{"compound": "BaSrPt10", "space_group": "P6/mmm", "method": "r2SCAN", "atomic volume [Å^3/atom]": 19}
{"compound": "Mo₃ReS₆Se₂", "space_group": "P6̄m2, #187", "system": "+1% uniaxial strain along [1-100]", "method": "PBE+D3(BJ)", "atomic volume [Å^3/atom]": 18}
{"compound": "LaAg2", "space_group": "Imma", "method": "r2SCAN", "atomic volume [Å^3/atom]": 24}
{"compound": "α-cristobalite GeO₂", "system": "-1.6% biaxial strain in the (110) plane", "method": "PBE+D3(BJ)", "atomic volume [Å^3/atom]": 14, "experiment": "unstrained GeO2 (P42/mnm): volume 9.20 Å³/atom (diffraction)"}
{"compound": "Hf2TiS3Se3", "space_group": "Cm", "system": "-1.5% biaxial strain in the (001) plane", "method": "r²SCAN+D3(BJ)", "atomic volume [Å^3/atom]": 22}
{"compound": "Hf3SnC2", "space_group": "P-3m1", "method": "PET-OMat-S (machine-learned potential)", "atomic volume [Å^3/atom]": 18}
{"compound": "Bi2FeGaO6", "space_group": "R3", "method": "MACE-MPA-0 (machine-learned potential)", "atomic volume [Å^3/atom]": 13}
{"compound": "In2SeS", "space_group": "P-3m1", "system": "-0.5% biaxial strain in the (0001) plane", "method": "PBE+D3(BJ)", "atomic volume [Å^3/atom]": 27}
{"compound": "marcasite RuP₂", "system": "at 8 GPa", "method": "PBE", "atomic volume [Å^3/atom]": 14, "experiment": "RuP2 (Pnnm) at ambient pressure: volume 14.42 Å³/atom (diffraction)"}
{"compound": "TaW₃C₂N₂", "space_group": "Pmm2, #25", "system": "+2% biaxial strain in the (001) plane", "method": "PBEsol", "atomic volume [Å^3/atom]": 11}
{"compound": "FeCo2NiB2", "space_group": "Cm", "system": "+1% biaxial strain in the (010) plane", "method": "PET-OMat-S (machine-learned potential)", "atomic volume [Å^3/atom]": 9}
{"compound": "ZrCl4", "space_group": "P2/c", "system": "at 1.5 GPa", "method": "r²SCAN+D3(BJ)", "atomic volume [Å^3/atom]": 25, "experiment": "ZrCl4 (P2/c) at ambient pressure: volume 27.82 Å³/atom (diffraction)"}
{"compound": "δ-WN", "method": "PBEsol", "atomic volume [Å^3/atom]": 10, "experiment": "volume 10.23 Å³/atom (diffraction)"}
{"compound": "Li2SbNbO6", "space_group": "R3", "method": "PBE", "atomic volume [Å^3/atom]": 11}
{"compound": "SnGeSi2O8", "space_group": "C2", "system": "-0.8% uniaxial strain along [100]", "method": "SevenNet-0 (machine-learned potential)", "atomic volume [Å^3/atom]": 16}
{"compound": "Ti3Nb2N5", "space_group": "Immm", "system": "+1% biaxial strain in the (001) plane", "method": "r2SCAN", "atomic volume [Å^3/atom]": 10}
{"compound": "Ti4Si3Ge", "space_group": "P2/m", "system": "-0.5% biaxial strain in the (001) plane", "method": "PET-OMat-S (machine-learned potential)", "atomic volume [Å^3/atom]": 15}
{"compound": "ordered GaP₀.₅As₀.₅", "space_group": "P3m1, #156", "method": "LDA", "atomic volume [Å^3/atom]": 21}
{"compound": "ZrTaW₂Si₈", "space_group": "C222, #21", "system": "-3% uniaxial strain along [100]", "method": "PET-OMat-S (machine-learned potential)", "atomic volume [Å^3/atom]": 14}
{"compound": "SrSi2", "space_group": "P4132", "method": "PBE", "atomic volume [Å^3/atom]": 23, "experiment": "volume 23.26 Å³/atom (diffraction)"}
{"compound": "cubic BN", "method": "LDA", "atomic volume [Å^3/atom]": 6, "experiment": "volume 5.91 Å³/atom (diffraction)"}
{"compound": "chalcopyrite AgAlSe₂", "method": "revTPSS", "atomic volume [Å^3/atom]": 25, "experiment": "volume 23.83 Å³/atom (diffraction)"}
{"compound": "RuGe", "space_group": "Pm-3m", "method": "PBEsol", "atomic volume [Å^3/atom]": 14}
{"compound": "6H-SiC", "system": "started as P63mc", "method": "SevenNet-0+D3(BJ) (machine-learned potential)", "atomic volume [Å^3/atom]": 10, "experiment": "volume 10.36 Å³/atom (6-layer polytype, diffraction)"}